First-principles data

formula  space group  system  method  remark  V/N [Å³/atom]  expt.
h-BN  P63/mmc  -1.5% biaxial strain in the (0001) plane  DFT (LDA)  -  8.3  unstrained BN (P63/mmc): volume 9.04 Å³/atom (diffraction)
Ag2HgSiSeTe3  P1  -  DFT (r2SCAN)  -  30.6  -
Au₆MgPd  I4/mmm  biaxially strained by -1.6% in the (001) plane  DFT (r2SCAN)  -  17.0  -
NbIr2Co  Amm2  -  DFT (r2SCAN)  -  14.0  -
Mg4MnCd3S4Te4  Cm  +4.5% uniaxial strain along [010]  MACE-MPA-0+D3(BJ) (machine-learned potential)  -  28.5  -
Cu₅La  F4̄3m  -  DFT (r2SCAN)  -  15.2  -
CrNi₆Si  P4/mmm  -  MS0  doubtful  10.6  -
C₁₁H₁₃ClN₂O  P1̄  +1.5% axial strain in the [100] direction  r²SCAN+D4  -  9.5  unstrained C11H13ClN2O (P-1): volume 9.93 Å³/atom (296 K, diffraction)
In₂Lu₆O  Fm3̄m  biaxially strained by -1% in the (001) plane  DFT (PBEsol)  -  22.1  -
STeV  P2/m  alternating spin-up and spin-down (001) planes  r²SCAN+D3(BJ)  -  21.4  -
SnAu  Pm-3m  -  hybrid DFT (HSE06)  -  21.8  SnAu (P63/mmc): volume 22.35 Å³/atom (diffraction)
AlSc₂  P6₃/mmc  biaxially strained by +1% in the (101̄0) plane  DFT (PBEsol)  -  21.0  -
Co2PdSiO4  Fmm2  -3% biaxial strain in the (001) plane  MACE-MPA-0 (machine-learned potential)  -  12.0  -
B2 ScCu  Pm-3m  -  DFT (r2SCAN)  -  17.0  volume 17.26 Å³/atom (diffraction)
Cl  Pbca  under 6 GPa pressure  r²SCAN+D3(BJ)  -  20.8  Cl (Cmce) at ambient pressure: volume 29.05 Å³/atom (diffraction)
Co₃Re₂Zn  P3̄m1  -  SevenNet-0 (machine-learned potential)  doubtful: this method may have relaxed the cell to another structure than the given one  12.4  -
Br₂Cl₄Na₂Te  I4/mmm  -  DFT (r2SCAN)  -  29.4  -
AlMoNiTa  F4̄3m  +1.5% axial strain in the [001] direction  SOGGA  -  14.4  -
beta-O  -  under 1 GPa pressure  r²SCAN+D3(BJ)  doubtful: the pseudopotential, basis or grid may have caused an error  15.1  -
Al₆As₆BiIn₂Sb  Cm  -  DFT (r2SCAN)  -  26.1  -
InB3N3P  Amm2  at 6 GPa  DFT (PBEsol)  -  12.4  -
AuBaGaPd  R3m  -  DFT (r2SCAN)  -  24.7  -
Cd₃SeSn₂Te₄  Cm  -  PET-MAD-S 1.6 (machine-learned potential)  -  36.2  -
Br  Pbcm  -  rVV10  -  30.9  Br (Cmce): volume 32.57 Å³/atom (123 K, diffraction)